Calculated properties

tetragonal Pb1 Te2 Zn1 (P$\bar{4}$m2) was studied in PET-OMAD-S (machine-learned potential) (remark: without LO-TO splitting), where its ω$_{max}$(Γ) equals 158 1/cm.
hexagonal aluminum diboride (P6/mmm) was studied in revPBE (remark: without LO-TO splitting), where its ω$_{max}$(Γ) equals 971 1/cm. In the lab, AlB2 (P6/mmm) shows a highest zone-centre phonon of 980 cm⁻¹ (hexagonal AlB2-type, Raman scattering).